Simulation summary

We ran PBEsol on ordered Sn0.75Si0.25O2 in C2/m and found that its atomic volume is 11.0 Å³/atom.
We ran PBEsol on HfZrPdPtSi2 in Pmc21 (+0.8% biaxial strain in the (010) plane) and found that its atomic volume is 16.1 Å³/atom.
We ran PET-OMAD-S (machine-learned potential) on ordered Sn0.5Ge0.5 in Imm2 (+1.2% uniaxial strain along [010]) and found that its atomic volume is 28.7 Å³/atom.
We ran MACE-MPA-0 (machine-learned potential) on K2SbNbO6 in Fm-3m and found that its atomic volume is 13.1 Å³/atom.
When L12 Ni3Si is calculated with PBEsol, the atomic volume is 10.4 Å³/atom.
When hexagonal HfB2 (-1.6% uniaxial strain along [0001]) is calculated with optB88-vdW, the atomic volume is 9.8 Å³/atom. Measurements on unstrained HfB2 (P6/mmm) find a volume of 9.90 Å³/atom (diffraction).
When fcc Pt is calculated with GFN1-xTB (tight binding), the atomic volume is 17.3 Å³/atom. Experiment gives Pt (Fm-3m) a volume of 15.09 Å³/atom (diffraction).
We ran LDA on MoCrO5S in Pm (remark: doubtful: it relaxed to a cell whose proportions differ from the given one's by over 8%) and found that its atomic volume is 15.4 Å³/atom.
We ran rigid-ion Morse (force field) on CuAlO2 in I-42d (+2.4% biaxial strain in the (001) plane) and found that its atomic volume is 9.4 Å³/atom. Experimentally, unstrained CuAlO2 (R-3m) has a volume of 10.04 Å³/atom (diffraction).
When BiSb3SeTe5 in Cm (+1.6% biaxial strain in the (010) plane) is calculated with SevenNet-0+D3(BJ) (machine-learned potential), the atomic volume is 31.6 Å³/atom.
We ran MACE-MPA-0+D3(BJ) (machine-learned potential) on WMoSe2Te2 in P-6m2 and found that its atomic volume is 22.3 Å³/atom.
When Sn2Cd4Se3Te3 in Cm is calculated with PBE, the atomic volume is 27.9 Å³/atom.